TaZrCN (P3m1, no. 156) (uniaxial strain ∥ [1-100]: +2.4%) was studied in PBEsol, where its volume per atom equals 11.9 Å^3/atom.

Within PBE, L12 Pd3Sn (Pm-3m, no. 221) (fixed Pd3Ga cell) is found to have a computed energy band gap of 0.00 eV.

Within PBEsol, Mo4AlS8 (F-43m) (at 4.5 GPa) is found to have an electronic density of states near the Fermi level (within about 0.4 eV) of 0.507 states/eV per atom.

Within PET-OMat-S+D3(BJ) (machine-learned potential), HgZnS2 (P3m1, no. 156) is found to have a bulk elastic modulus of 62 GPa.

YHfCo11 (Imm2, no. 44) (+2.25% shear deformation between [001] and [010]) was studied in PBEsol, where its electronic density of states near the Fermi level (within about 0.4 eV) equals 1.224 states/eV per atom, its DOS spin polarization near EF equals -55.13 %, its maximum local spin moment equals 1.621 μB, its E_strained − E_unstrained equals 1.024 meV atom⁻¹ and its shear component of the stress tensor equals 1.182 GPa.

Ga8As7P (P3m1) was studied in PBE+D3, where its computed smallest valence-to-conduction band gap at the same k-point equals 0.554 eV.

Within r2SCAN, BaAl2HfO6 (P4/mmm, no. 123) is found to have a computed energy band gap of 2.50 eV.

Within r2SCAN, Gd2O3 (P-4m2) is found to have a maximum local spin moment of 6.836 μB.

An atomically thin sheet of NiSb2Te4 (under an in-plane biaxial strain of +3%) was studied in PBE, where its electronic density of states near the Fermi level (within about 0.2 eV) equals 0.989 states/eV per atom and its average in-plane stress σ2D (+ tensile, − compressive) equals 2.623 N/m.

Within r2SCAN+D3(BJ)-ATM, periclase (MgO) is found to have a mean high-frequency relative permittivity of 2.988. Experimentally, MgO (Fm-3m) has an electronic permittivity of 3.01 (295 K, from oscillator fit to reflectance, infrared reflectance).

Within rSCAN, B1 AgCl is found to have a computed energy band gap of 1.42 eV. Experiment gives it a band gap of 3.0 eV.

GeO2 (P6_422, no. 181) was studied in PBEsol, where its volume per atom equals 16.7 Å^3/atom. Measurements on GeO2 (P42/mnm) find a volume of 9.26 Å³/atom (diffraction).

CaNiGeH (P4/nmm, no. 129) (under biaxial strain of -1% in the (100) plane) was studied in PBEsol, where its c-axis length equals 7.486 Å, its density equals 4.933 g/cc, its nearest-neighbor distance averaged over all atoms equals 2.291 Å, its shortest bond length from H to its first coordination sphere equals 2.265 Å, its longest center-to-vertex distance in the H coordination polyhedron equals 2.277 Å and its εzz (z normal to the (100) plane) equals 0.495 %. Experimentally, unstrained CaNiGeH (P4/nmm) has a = 3.999, c = 7.76 Å (powder diffraction).

Within PBE, Ho3Ni2B3C3 (P6_3/m, no. 176) is found to have a volume per atom of 13.0 Å^3/atom.

WSe3 (P4/ncc, no. 130) (under biaxial strain of -1.5% in the (001) plane) was studied in r2SCAN+rVV10, where its electron band mass equals 0.31 m_e.

LuGaO3 (P63/mmc) was studied in LDA (VWN), where its computed energy band gap equals 2.35 eV.

Within PBEsol, PdNi3 (Fm-3m, no. 225) is found to have an E_form of 0.14 eV/atom.

Within SevenNet-0 (machine-learned potential), C7Si5 (Cm, no. 8) is found to have a Voigt–Reuss–Hill shear modulus of 98.62 GPa, a VRH-averaged elastic modulus E of 249.1 GPa, a Hill-averaged Poisson ratio of 0.263, a polycrystalline longitudinal sound velocity of 9.766 km s⁻¹, an aggregate shear-wave velocity VS of 5.541 km s⁻¹ and an elastic-constant Debye temperature TD of 860.9 K.

Within r2SCAN+D3(BJ), Mo4SSe7 (Pm, no. 6) (under biaxial strain of +3% in the (001) plane) is found to have a computed smallest valence-to-conduction band gap at the same k-point of 1.046 eV.

Within PBEsol, TaMo (Pm-3m, no. 221) is found to have an electronic density of states near the Fermi level (within about 0.2 eV) of 0.581 states/eV per atom and a Fermi-surface average of vF of 8.090 10⁵ m/s.

Within SevenNet-0 (machine-learned potential), In6Se7 (P2_1/m, no. 11) (uniaxial strain ∥ [100]: +1%) is found to have an E_strained − E_unstrained of 0.322 meV atom⁻¹ and a uniaxial stress σ (positive in tension) of 0.375 GPa.

Within PBE+U, La3Mn5TiO14 (P321) is found to have an E_form of -2.71 eV/atom.

Within MACE-MPA-0 (machine-learned potential), monoclinic HfO2 (under biaxial strain of -1% in the (100) plane) is found to have an E_strained − E_unstrained of 2.998 meV atom⁻¹ and an avg. in-plane stress (+ = tension) of -4.154 GPa.

GeSi7 (Pmm2, no. 25) (+1.5% shear deformation between [100] and [010]) was studied in PBEsol, where its nearest-neighbor distance averaged over all atoms equals 2.356 Å, its shortest bond length from Si to its first coordination sphere equals 2.348 Å and its longest center-to-vertex distance in the Si coordination polyhedron equals 2.395 Å.